First-principles data

formula, space group, theory, average volume per atom [Å³ per atom], measured
CdCuLi2Cl6, C2/c, r2SCAN+U, 22.1, -
LaAu2AlGe, P4/nmm, DFT (r2SCAN), 20.8, -
Dy2NiSn6, Cmmm, DFT (r2SCAN), 24.0, -
VBe3KF9, P-6c2, r2SCAN+U, 13.2, -
Sn2Co2VTa, Pm, DFT (r2SCAN), 16.6, -
TcFr2Cl6, Fm-3m, r2SCAN+rVV10, 30.6, -
Ir2NbHfCa, I-4m2, DFT (r2SCAN), 21.2, -
BaNbF7, Pa-3, DFT (r2SCAN), 13.5, -
RhNiCsBr6, P312, r2SCAN+U+rVV10, 33.1, -
Cs3Tm3PuS8, R-3m, r2SCAN+rVV10, 29.5, -
PuAg2PmO6, R-3, DFT (r2SCAN), 14.4, -
SiH2Se, Pnna, r2SCAN+rVV10, 18.1, -
SnY8Ge3Te4, R-3m, r2SCAN+rVV10, 28.0, -
MgRhAu, Cmcm, DFT (r2SCAN), 15.8, -
In3Au4Ba2Ge, P-4m2, DFT (r2SCAN), 25.6, -
CsCrSe2O8, P-3, DFT (r2SCAN), 16.3, -
C6H18Si2Te, C2/c, r2SCAN+rVV10, 10.7, -
Hf2NpBa3O9, P-3m1, DFT (r2SCAN), 15.5, -
Ba3GeTe4, Pmn21, r2SCAN+rVV10, 41.0, -
FeNaCl14, P1, r2SCAN+rVV10, 25.7, -
AgIF6, Fm-3m, DFT (r2SCAN), 21.3, -
RuCuRbF6, C2/c, DFT (r2SCAN), 15.6, -
Ra3NBr3, C2/m, r2SCAN+rVV10, 38.0, -
Ca5Ni15B4, P63/mmc, DFT (r2SCAN), 12.7, volume 13.19 Å³/atom (diffraction)